Calculated properties

## CaLaYAg [P4mm, tetragonal], (110) slab, t_film = 5.1 Å
optB88-vdW results
computed band gap: 0.0 eV

## ZrTi₂Sn₂S₁₀, As dopant on a S site (AsS) (next to 3 Ti) in a sheet, on 1 of 30 sublattice sites
r²SCAN results
lattice constant a: 3.594 Å
lattice constant b: 31.13 Å
height between the outermost atoms: 3.309 Å
mean distance from the doped site to its 3 nearest neighbours: 2.631 Å
change in area per atom: -0.314 %

## VCo2Ni [R-3m], (0001) surface, 17.9 Å film
PBEsol results
remark: doubtful
net moment: 0.2 μB/atom

## CaAuMg2Ga [Fmm2]
PET-MAD-S 1.6 (machine-learned potential) results
shear modulus (Hill average): 19.62 GPa
Young's modulus (Hill average): 52.71 GPa
Poisson's ratio (Hill average): 0.343
longitudinal speed of sound in a polycrystal: 3.964 km/s
transverse speed of sound in a polycrystal: 1.937 km/s
elastic Debye temperature: 229.2 K

## Hf₂CoCu₃Al₂ [P3m1, trigonal]
r²SCAN results
density of states within about 0.4 eV of the Fermi level: 0.470 states/eV per atom

## BeCdSe₂ [Pmn2₁, orthorhombic]
HISS results
mean electron mass: 0.20 m_e

## W2S2SeTe [P3m1], Po substituting for Te (site 1 of 2), 1 in 8
rVV10 results
substitution energy: 0.7 eV

## HfSnPtSe₆ [R3, rhombohedral]
r2SCAN+D3(BJ) results
lattice constant a: 6.474 Å
lattice constant c: 18.48 Å
density: 7.176 g/cm³
mean distance to the nearest neighbour: 2.567 Å
mean spacing of the layers: 6.158 Å

## ZrAuGe₂ [P4/nmm, tetragonal], (101) slab, t_film = 14.4 Å
PET-OMAD-S (machine-learned potential) results
surface energy: 1.4 J/m2

## TaCoTe₂ [P2₁/c, monoclinic]
r2SCAN+D3(BJ) results
volume: 22 Å³/atom
lab value: volume 22.21 Å³/atom (298 K, diffraction)

## YPt₂Cu [I4/mmm, tetragonal], (100) slab, t_film = 10.2 Å
MACE-MPA-0 (machine-learned potential) results
surface energy: 1.3 J/m2

## NbMnRu₂ [P4/mmm, tetragonal], neutral Ru-on-Nb antisite (RuNb), simulation box of 32 atoms
PBEsol results
remark: doubtful
density of states within about 0.4 eV of the Fermi level: 0.801 states/eV per atom
spin polarisation near the Fermi level: 19.87 %
net spin moment of the cell: 27.95 μB
largest spin moment on one atom: 3.283 μB